Simulation summary

Within optPBE-vdW, a (10-11)-oriented surface of Se3Ti2 (space group R-3c, rhombohedral) (film thickness 5.2 Å) (remark: doubtful: it includes the strain energy of another functional's geometry) is found to have a γ_surf of 0.53 J/m2.
A (110)-cut slab of HfSeTi2 (~10 Å thick, indexed on the ordered crystal's axes, outermost Ti replaced by V) was studied in r²SCAN, where its calculated E_gap equals 0.00 eV.
Within TASK, Cl6NbRb (space group R-3, rhombohedral) (remark: doubtful) is found to have a m_e* of 3.82 m0.
Within TPSS, Cl12Cs2TaV (space group P2/m, monoclinic) (remark: doubtful: it includes the strain energy of another functional's geometry) is found to have an excess enthalpy over a mechanical mixture of C2/m CsVCl6 and C2/m CsTaCl6 of 0.660 meV per atom.
Within GGA-PBEsol, a (010)-oriented surface of GeNbPt (space group P21/m, monoclinic) (film thickness 5.8 Å) is found to have an electronic density of states near the Fermi level (within about 0.2 eV) of 0.881 states/eV per atom.
Within DFT-LDA, a chlorine substitutional on oxygen (ClO) in GaOPS3 (space group P1, triclinic) (Cl doping level: 25%) is found to have a net spin magnetisation per cell of 1 μB and a maximum spin magnetic moment on a single atom of 0.218 μB.
A (100)-oriented surface of F8Ni2Pt (space group C2/m, monoclinic) (film thickness 9.2 Å) was studied in HSE (remark: not the ground state), where its net magnetic moment μ equals 0.36 Bohr magnetons per atom.
CFeGaLa2 (space group P4/mmm, tetragonal) was studied in r²SCAN, where its volume per atom equals 21.8 Å^3/atom.
A 2D form of FGaS (space group R3m, rhombohedral) (1L) was studied in r²SCAN (remark: doubtful), where its E_vac − E_CBM equals 3.25 eV.
Within HSE, a (101)-oriented surface of Ag4RhSc5 (space group P4/mmm, tetragonal) (film thickness 9.7 Å) is found to have an electronic density of states near the Fermi level (within about 0.2 eV) of 0.565 states/eV per atom.
Sb substituting for Sn (7-fold site) in Co3Sn7 (space group Im-3m) (1 in 28) was studied in HSE, where its energy of substitution equals 0.27 eV.
A (110)-oriented surface of AsCoO4 (space group Imma, orthorhombic) (film thickness 8.0 Å) was studied in HSE, where its ⟨d_NN⟩ equals 1.792 Å, its z_max − z_min of the slab's atomic positions equals 6.344 Å and its minimum distance between any two atoms equals 1.712 Å.
A (100)-oriented surface of Co2SnZr2 (space group P4/mbm, tetragonal) (film thickness 14.2 Å) was studied in GGA-PBEsol, where its electronic density of states near the Fermi level (within about 0.2 eV) equals 0.780 states/eV per atom.
Within HSE, BaCuGaPd (space group R3m, rhombohedral) (remark: doubtful: it includes the strain energy of another functional's geometry) is found to have a formation energy from the elements of -0.54 eV/atom.
Within optPBE-vdW, a selenium substitutional on phosphorus (SeP) (5-fold site) in Ca2Ni4P3Zn (space group C222, orthorhombic) (substituted fraction x = 1/9) is found to have an electronic density of states near the Fermi level (within about 0.4 eV) of 0.512 states/eV per atom.
Within rMS-RPBEl, a hafnium substitutional on indium (HfIn) (site 3 of 7) in AlIn7P2Sb6 (space group Pm, monoclinic) (substituted fraction x = 1/14) (remark: doubtful: it includes the strain energy of another functional's geometry) is found to have an energy of substitution of 0.73 eV.
O substituting for N (next to 6 Hf) in Hf3ZrCN2 (space group R3m) (1 in 8) was studied in r²SCAN, where its unit-cell parameter a equals 3.235 Å, its c-axis length equals 31.80 Å, its average bond length at the dopant site (6 nearest neighbors) equals 2.320 Å and its volume change per atom equals -0.104 %.
A neutral silver vacancy defect (VAg) in Ag3InZn3 (space group P63/m, hexagonal) (28-atom supercell) was studied in SG4, where its electronic density of states near the Fermi level (within about 0.4 eV) equals 0.269 states/eV per atom.
A (110)-oriented surface of Au4Ca5Ge (space group P4/mmm, tetragonal) (film thickness 10.0 Å) was studied in GGA-PBEsol, where its electronic density of states near the Fermi level (within about 0.2 eV) equals 0.585 states/eV per atom.
Within HSE, a (10-10)-oriented surface of Ga3Ge2Sc3Zn (space group P-62m, hexagonal) (film thickness 17.6 Å) is found to have an electronic density of states near the Fermi level (within about 0.2 eV) of 0.337 states/eV per atom.
A zinc substitutional on aluminum (ZnAl) in B8 AlAs (substituted fraction x = 1/18) was studied in r²SCAN, where its electronic density of states near the Fermi level (within about 0.4 eV) equals 0.231 states/eV per atom.
Zn substituting for Al in W3Al (space group Pm-3n) (1 in 8) was studied in GGA-PBEsol, where its energy of substitution equals 0.89 eV.
Sc4Zn3Si (space group R-3m) was studied in r²SCAN+D3(BJ) (remark: doubtful: it includes the strain energy of another functional's geometry), where its formation energy from the elements equals -0.52 eV/atom.
Within DFT-LDA, a 2D form of MoTaTe4 (space group Pmn21, orthorhombic) (2 monolayers) (remark: doubtful) is found to have a workfunction of 5.12 eV.
A neutral sulfur-on-selenium antisite (SSe) in ReSSe (space group I-4m2, tetragonal) (24-atom supercell) was studied in TPSS, where its calculated widest band gap in the vicinity of the Fermi level equals 0.458 eV and its calculated occupied-unoccupied gap equals 0.458 eV. In experiments on undoped ReSSe (alloy, P-1), the optical gap is 1.39 eV (exciton peak in optical absorption).
Al3Rh7 (space group C2/m, monoclinic) was studied in r²SCAN, where its electronic density of states near the Fermi level (within about 0.2 eV) equals 0.683 states/eV per atom.
Within DFT-LDA, Cd substituting for Sc in Sc3TiN4 (space group Pm-3m) (8.33% Cd) is found to have an electronic density of states near the Fermi level (within about 0.4 eV) of 0.171 states/eV per atom.
A (110)-oriented surface of Ag2La3Zn (space group P4/mmm, tetragonal) (film thickness 7.9 Å) was studied in vdW-DF2 (remark: doubtful: it includes the strain energy of another functional's geometry), where its γ_surf equals 0.70 J/m2.
Within r²SCAN, a neutral silver vacancy defect (VAg) (6-fold site) in Ag7In6 (space group R-3m, rhombohedral) (26-atom simulation cell, Ag-rich chemical potentials) is found to have a formation energy of 0.53 eV.
A niobium substitutional on vanadium (Nb_V) in K2NiF4-type O4Sr2V (substituted fraction x = 1/5) was studied in HISS, where its net spin magnetisation per cell equals 5 μB and its maximum spin magnetic moment on a single atom equals 1.041 μB.
A (11-20)-oriented surface of CoLa2MnO6 (space group R-3, rhombohedral) (film thickness 5.5 Å) was studied in r²SCAN, where its γ_surf equals 1.08 J/m2.
Cu2LiS2Se2Ta (space group P2, monoclinic) was studied in r²SCAN (remark: doubtful), where its directionally averaged hole effective mass (harmonic mean) equals 0.807 m0.